Simulation summary

When HfO2 (P21/c) is measured, the volume is 11.53 Å³/atom (diffraction). Calculations on anatase HfO2 (I41/amd) with GGA-PBE yield a volume of 14 Å³ per atom.
Measurements on unstrained SrZn2Sb2 (P-3m1) find a = 4.503, c = 7.721 Å (polycrystal). With r²SCAN, we obtain for strontium zinc antimonide (SrZn2Sb2) (P-3m1) (uniaxially strained by -1.5% along [11-20]) a lattice constant a of 4.505 Å, a lattice constant c of 7.764 Å, a density of 5.673 g/cm³, a mean distance to the nearest neighbour of 2.817 Å, a shortest distance from Zn to its first shell of neighbours of 2.688 Å and a longest distance from Zn to its first shell of neighbours of 2.803 Å.
Experiment gives Bi4 Ge1 Te7 (P-3m1) a formation enthalpy of -191 kJ/mol, or -0.165 eV/atom. With MACE-MPA-0 (machine-learned potential), we obtain for Bi4 Ge1 Te7 (P-3m1) (remark: doubtful: it includes the strain energy of another functional's geometry) an energy of formation of -0.2 eV per atom.
With mBJ, we obtain for Na2GeO3 (Cmc21) (at 10 GPa) a mean electron mass of 0.64 electron masses.
Calculations on ordered Sc0.5In0.5N (R-3m) (uniaxially strained by +1.5% along [0001]) with GGA-PBE yield a lattice constant a of 3.263 Å, a lattice constant c of 32.26 Å, a density of 6.289 g/cm³, a mean distance to the nearest neighbour of 2.300 Å, a shortest distance from In to its first shell of neighbours of 2.345 Å and a longest distance from In to its first shell of neighbours of 2.350 Å.
Calculations on TiPdSi2 (Pmc21) (+0.5% biaxial strain in the (100) plane) with GGA-PBEsol yield a density of states within about 0.2 eV of the Fermi level of 0.430 states/eV per atom, an energy relative to the unstrained cell of 0.230 meV/atom and a mean in-plane stress, positive in tension of 0.785 GPa.
With GGA-PBEsol, we obtain for Mg3 Se1 Te2 (Imm2) a density of 3.659 g/cm³, a mean distance to the nearest neighbour of 2.648 Å, a lattice constant a of 4.435 Å, a lattice constant b of 13.32 Å, a lattice constant c of 6.253 Å and a mean distance from the Mg site to its 4 nearest neighbours of 2.718 Å.
Calculations on gold sodium oxide (Au3Na5O4) (I4/mmm) with GGA-PBE (remark: doubtful: the gap is so narrow that the bands may be inverted) yield a mean electron mass of 0.37 electron masses.
Calculations on Al1 As5 Ga6 P2 (R3m) (uniaxially strained by -1% along [0001]) with GFN1-xTB (tight binding) yield an energy relative to the unstrained cell of 0.702 meV/atom and a uniaxial stress, positive in tension of -0.988 GPa.
With GGA-PBE, we obtain for baddeleyite-type TiO2 (P21/c) (+4.5% shear strain between [001] and [010]) an energy relative to the unstrained cell of 2.789 meV/atom and a shear stress of 1.953 GPa.
Calculations on ruthenium cobalt nickel silicide (Ru2Co2NiSi10) (R3m) ((0001) plane strained biaxially by +3%) with r²SCAN yield a density of states within about 0.4 eV of the Fermi level of 0.372 states/eV per atom, an energy relative to the unstrained cell of 21.72 meV/atom and a mean in-plane stress, positive in tension of 7.647 GPa.
With r2SCAN+rVV10, we obtain for ordered W0.5Mo0.5O3 (Pmc21) (uniaxially strained by +1% along [010]) a calculated smallest direct gap of 2.847 eV.
With rev-vdW-DF2, we obtain for rock-salt carborundum a density of states within about 0.2 eV of the Fermi level of 0.147 states/eV per atom and an energy relative to the R-3m structure of -19.83 meV/atom.
Calculations on gallium carbide (Ga4C3) (R-3m) with GGA-PBE yield a lattice constant a of 3.402 Å, a lattice constant c of 26.66 Å, a density of 5.872 g/cm³ and a mean distance to the nearest neighbour of 2.027 Å.
Calculations on N8 Si3 Zr3 (R-3m) with GGA-PBEsol yield a hole mass (harmonic mean over directions) of 0.632 m_e, a shear modulus (Hill average) of 82.84 GPa, a Young's modulus (Hill average) of 222.0 GPa, an elastic constant C11 of 343.7 GPa and an elastic constant C12 of 179.0 GPa.
With PBE+D3(BJ), we obtain for InGaS2 (P-3m1) a mean electron mass of 0.17 electron masses.
Calculations on ZrGeCl6 (P-31m) with r²SCAN (remark: doubtful: it includes the strain energy of another functional's geometry) yield an energy of formation of -1.6 eV per atom.
Calculations on O4 Sb1 Sc1 (Cmmm) (under +5.4% shear between [001] and [010]) with mBJ (remark: doubtful: the differences between the cells may be largely numerical noise or rounding) yield a mean electron mass of 0.42 electron masses.
Calculations on potassium yttrium titanium oxide (KYTiO4) (P4/nmm) with MACE-MPA-0 (machine-learned potential) yield an energy of formation of -3.1 eV per atom.
Calculations on niobium titanium nitride (NbTiN2) (P-6m2) with PET-OMat-S (machine-learned potential) yield a lowest optical phonon at the zone centre (negative if imaginary) of 221.6 cm⁻¹.
Experimentally, SnSe (Pnma) has a = 11.516, b = 4.151, c = 4.446 Å (295 K, powder XRD, on the paper's own axes) and a density of 6.179 g/cm³ (orthorhombic, 300 K). With rev-vdW-DF2, we obtain for alpha-stannous selenide a lattice constant a of 11.69 Å, a lattice constant b of 4.198 Å, a lattice constant c of 4.462 Å, a density of 5.996 g/cm³, a mean distance to the nearest neighbour of 2.780 Å and a shortest distance from Se to its first shell of neighbours of 2.780 Å.
When Ag2O (Pn-3m) is measured, the Debye temperature is 90 K. With GGA-PBE, we obtain for cubic Ag2O (Pn-3m) a longitudinal speed of sound in a polycrystal of 3.241 km/s, a transverse speed of sound in a polycrystal of 0.495 km/s and an elastic Debye temperature of 63.68 K.
With GGA-PBEsol, we obtain for Cd1 Ge1 O4 Zn2 (Pm) a mean electron mass of 0.83 electron masses.
Experimentally, RuO2 (P42/mnm) has a volume of 10.45 Å³/atom (diffraction). With r²SCAN, we obtain for ruthenia (P42/mnm) a volume of 10 Å³ per atom.